MoTi₂Cr₂N₅ in R3m by DFT-PBEsol -> computed band gap 0.00 eV
B3 titanium carbide by DFT-PBE -> computed band gap 0.38 eV
Ba₂SrSi₆N₂O₁₂ in P3 by HSE06@PBE -> computed band gap 6.34 eV
W₂MoGe₃Si₃ in I4mm by DFT (LDA) -> computed band gap 0.00 eV
Si₆GeSn₅ in Cm, applied [010]–[001] shear of +2.25% by DFT-PBEsol -> computed band gap 0.00 eV
LiCuTi₄S₈ in F-43m, uniaxial strain ∥ [111]: +2%, transverse dimensions constant by DFT-PBE -> computed band gap 0.00 eV
Si₉Ge₃N₁₆ in P1, ε_biax = -0.5% in the (100) plane by optB86b-vdW -> computed band gap 3.88 eV
sphalerite-type cadmium selenide, under uniaxial strain of +3% in the [001] direction by B3LYP -> computed band gap 1.49 eV [expt.: unstrained CdSe (sphalerite, F-43m): band gap 1.7 eV (300 K, direct)]
MoVSSe3 in P3m1, +2% biaxial strain in the (0001) plane by PBE+D3(BJ) -> computed band gap 0.00 eV
Mo2SSe2Te in Pm, -3% uniaxial strain along [010] by GW (G₀W₀@PBE) -> computed band gap 1.05 eV
CdZnTe₂ in R3m, ε_biax = -2% in the (0001) plane by HSE06@PBE -> computed band gap 1.35 eV
CdZn₃O₄ in Cm by HSE06@PBE -> computed band gap 1.87 eV [expt.: CdZn3O4 (alloy, P63mc): band gap 2.46 eV (film, near-band-edge luminescence)]
SnPbBr₄ in P2/m, applied [010]–[001] shear of +5.4% by HSE06@PBE -> computed band gap 2.72 eV
CdZnS₂ in P-6m2 by DFT-PBE -> computed band gap 0.62 eV
Cu₂ScAlO₄ in P-3m1 by DFT-HSE06 -> computed band gap 3.31 eV
Zr2SbAs3S12 in Pm by DFT-PBE -> computed band gap 0.74 eV
Sr2PdO3 in Immm by DFT-r2SCAN -> computed band gap 0.53 eV
LuAl₃O₆ in R3, uniaxial strain ∥ [1-100]: +1.6%, transverse dimensions constant by DFT-r2SCAN -> computed band gap 5.49 eV
cubic perovskite cesium copper trichloride by DFT-PBE -> computed band gap 0.00 eV [expt.: CsCuCl3 (perovskite): optical gap 2.2 eV (film, direct, UV-Vis Tauc plot)]
1T-tin disulfide by HSEsol -> computed band gap 1.81 eV [expt.: band gap 2.22 eV (single crystal, n-type, grown by chlorine vapor transport)]
B1 barium sulfide, under uniaxial strain of -1% in the [110] direction by GW (G₀W₀@LDA) -> computed band gap 3.47 eV [expt.: unstrained BaS (rock salt, Fm-3m): band gap 3.78 eV (indirect)]
BiScAl₂O₆ in P2₁/c, at the lattice parameters of LuScAl₂O₆ by PBE0+D3(BJ) -> computed band gap 3.83 eV
rock-salt NaBr in Fm-3m, at 4.5 GPa by DFT-r2SCAN -> computed band gap 5.57 eV [expt.: NaBr (NaCl structure, Fm-3m) at ambient pressure: band gap 7.5 eV]
rhombohedral bismuth ferrite in R3c by DFT-r2SCAN -> computed band gap 1.85 eV